TaNb2B6 (#166)
functional: GGA-PBEsol
formation energy per atom: -0.8 eV/atom

antiperovskite Ca3GeN
functional: r²SCAN
mean density of states in a window of roughly ±0.2 eV centred on E_F: 0.717 states/eV per atom

CaPd2As2 (#139)
functional: GGA-PBEsol
elastic stiffness c33: 157.7 GPa
elastic stiffness c44: 34.57 GPa
ν_VRH: 0.362
longitudinal wave speed c_L in a polycrystal: 4.433 km s⁻¹
polycrystalline shear wave velocity: 2.061 km s⁻¹
Debye temperature from elastic wave velocities: 260.9 K
experimental value: Debye temperature = 276 K (ThCr2Si2-type, collapsed tetragonal, single crystal, calorimetric, low-temperature heat capacity)

HgF2 (Fm-3m)
functional: LDA
V/N: 13 Å³ per atom
experimental value: volume = 14.17 Å³/atom (diffraction)

TiSiC2 (#115), -2.4% biaxial strain in the (110) plane, other dimensions held
functional: GGA-PBEsol
strain energy per atom: 18.17 meV/atom
average in-plane stress (tensile positive): -10.70 GPa

zinc aluminum selenide (#82)
functional: HSE06@PBE
calculated band-gap energy: 3.2 eV
experimental value: band gap = 3.52 eV (13 K, optical energy gap)

θ-Al2Cu, at 1.5 GPa
functional: EAM (force field)
V/N: 15 Å³ per atom
experimental value: Al2Cu (I4/mcm) at ambient pressure: volume = 14.96 Å³/atom (diffraction)

Ta2NbCN2 (#156)
functional: GGA-PBEsol
basal-plane resistivity scaling figure of merit (ρ_0λ): 9.687 10⁻¹⁶ Ω m²
ρ_0λ along c: 87.58 10⁻¹⁶ Ω m²
ν_VRH: 0.232
longitudinal wave speed c_L in a polycrystal: 7.016 km s⁻¹
polycrystalline shear wave velocity: 4.143 km s⁻¹
Debye temperature from elastic wave velocities: 617.6 K

Sr3MgO4 (#221)
functional: PBEsol+D3(BJ)
bulk modulus B_0: 108 GPa

TiRu2Ta (#123)
functional: GGA-PBEsol
elastic stiffness c13: 217.3 GPa
elastic stiffness c33: 329.5 GPa
elastic stiffness c44: 92.89 GPa
direction-averaged Drude plasma frequency: 4.983 eV
Drude plasma frequency for light polarized in the basal plane: 4.918 eV
Drude plasma frequency for light polarized along c: 5.112 eV

rocksalt scandium(III) nitride (#225)
functional: GGA-PBE
V/N: 12 Å³ per atom
experimental value: volume = 11.39 Å³/atom (diffraction)

D022 titanium trialuminide (#139)
functional: LDA
mean density of states in a window of roughly ±0.2 eV centred on E_F: 0.440 states/eV per atom
average band velocity magnitude at E_F: 4.545 10⁵ m/s

ordered CaSe0.75S0.25 (#221)
functional: GGA-PBEsol
electron effective mass m*: 0.38 m_0

MgZn2Te3 (#119)
functional: GGA-PBEsol
hole eff. mass (directional harmonic avg.): 0.248 m_0
modulus of rigidity (Hill average): 18.42 GPa
aggregate Young's modulus Y (VRH): 48.64 GPa
elastic stiffness c11: 75.46 GPa
elastic stiffness c12: 22.20 GPa

Sc3ZnC (Pm-3m)
functional: GGA-PBEsol
ν_VRH: 0.281
longitudinal wave speed c_L in a polycrystal: 6.493 km s⁻¹
polycrystalline shear wave velocity: 3.583 km s⁻¹
Debye temperature from elastic wave velocities: 455.6 K

MgCu2-type BaRh2
functional: LDA
mean density of states in a window of roughly ±0.2 eV centred on E_F: 1.292 states/eV per atom
largest single-site spin moment (m_max): 0.000 μ_B

TiRu2Al (P4/mmm)
functional: WC
calculated band-gap energy: 0.0 eV

perovskite KMgF3 (Pm-3m)
functional: GGA-PBEsol
modulus of rigidity (Hill average): 47.95 GPa
aggregate Young's modulus Y (VRH): 118.5 GPa
elastic stiffness c11: 142.1 GPa
elastic stiffness c12: 41.04 GPa
elastic stiffness c44: 46.30 GPa
ν_VRH: 0.236
experimental value: shear modulus = 48.8 GPa, C11 = 138 GPa, C12 = 43.6 GPa, C44 = 50 GPa (298 K, ultrasonic pulse superposition), Poisson's ratio = 0.233 (perovskite, single crystal, 293 K, Hill average of single-crystal constants, ultrasonic pulse)

ordered ZnSe0.5Te0.5 (#115), -3.6% biaxial strain in the (001) plane
functional: GW (G₀W₀@PBE)
calculated band-gap energy: 1.8 eV
experimental value: unstrained ZnSe0.5Te0.5 (alloy, F-43m): band gap = 2.3 eV

rock-salt BaS (Fm-3m)
functional: PBEsol0
calculated band-gap energy: 3.7 eV
experimental value: band gap = 3.78 eV (rock salt, indirect)

AlB2-type titanium diboride (#191), -3% biaxial strain in the (0001) plane
functional: GGA-PBEsol
ρ_0λ along c: 24.19 10⁻¹⁶ Ω m²
strain energy per atom: 34.81 meV/atom
average in-plane stress (tensile positive): -23.42 GPa

MgPbSe2 (#166)
functional: PW91
V/N: 25 Å³ per atom

ordered Ge0.5Si0.5O2 (#82)
functional: LAK
V/N: 15 Å³ per atom

BeHgS2 (#115)
functional: GGA-PBEsol
remark: without LO-TO splitting
highest Γ-point phonon frequency: 531 cm⁻¹